Simulation summary

crystal	space group	system	observed	theory	average volume per atom [Å³/atom]
Ir10TiTa	Pmmm, no. 47	under biaxial strain of -1% in the (001) plane	-	PET-OMat-S (machine-learned potential)	14.6
Zr4WC4	I4/m	-	-	MS1	13.6
cubic perovskite TaSrO3	Pm-3m, no. 221	-	-	r2SCAN	13.1
LiHg2InSe2S2	P-4	-	-	PBEsol	25.5
barium difluoride	P4/nmm, no. 129	under uniaxial strain of -1.5% in the [110] direction	unstrained BaF2 (Fm-3m): volume 19.86 Å³/atom (diffraction)	r2SCAN	18.0
Sn5Ge3Si4	P3m1	-	-	r2SCAN	26.5
GaAg2PtSc4	R-3m, no. 166	-	-	PBEsol	18.5
ZnPd3La2Sb4	P-4m2, no. 115	-	-	PBEsol	22.5